Simulation summary

Crystal  Symmetry  Case  Method  Remark  Calculated energy band gap [eV]  measured
Cs₂PbSnI₆  Pmc2₁, No. 26  +0.75% biaxial strain in the (001) plane  HSE06@PBE  doubtful: the k-points may have missed a band edge, or a crossing of bands  2.68  Cs2PbSnI6 (alloy, Pnma): band gap = 1.35 eV (film, optical absorption onset)
CsCl-type cesium auride  -  -2% uniaxial strain along [110]  DFT (r2SCAN)  -  1.48  unstrained CsAu (CsCl type, Pm-3m): optical gap = 2.6 eV (298 K)
NaSb2NbO6  P4mm  -  PBE+D3(BJ)  -  0.69  -
Mg₃Hf₂O₇  Cmc2₁, No. 36  +4.5% biaxial strain in the (001) plane  PBE0@PBE  -  6.09  -
In5P4As  I-4m2  +1.5% biaxial strain in the (001) plane  DFT (r2SCAN)  -  0.66  -
Cu2GaAlO4  P2/m  -  PBE+D3  -  1.19  CuAl0.5Ga0.5O2 (alloy, R-3m): band gap = 2.84 eV (optical absorption)
ZrSSe  -  sheet, +3% biaxial strain in its plane  PBEsol+SOC  -  0.96  -
WHfS4  P21/m  at 6 GPa  DFT-LDA  -  0.00  -
CdPbTe₂  P3m1, No. 156  -  hybrid DFT (HSE06)  -  1.14  -
aluminum arsenide  -  +1.5% biaxial strain in the (001) plane, other dimensions held  PBEsol0  -  2.66  unstrained AlAs (zincblende, F-43m): band gap = 2.15 eV (300 K, indirect, excitonic gap, photoluminescence)
ε-cobalt monosilicide  -  -  B3LYP  -  0.61  -
BAs  P63mc  on the lattice of BP  HSE06@PBE  -  1.19  unstrained BAs (zincblende, F-43m): band gap = 1.83 eV (single crystal, UV-Vis transmission)
ordered WS₁.₇₅Se₀.₂₅  Pm, No. 6  +1% uniaxial strain along [010]  PBE0@PBE  -  1.98  -
ordered Ge₀.₅Si₀.₅O₂  Cmmm, No. 65  -  GW (G₀W₀@PBEsol)  -  5.57  -
SnZnO2  P4mm  at 2 GPa  GW (G₀W₀@PBE)  -  1.70  -
AgCuCl₂  P3m1, No. 156  -1.2% biaxial strain in the (0001) plane  DFT-LDA  -  0.18  -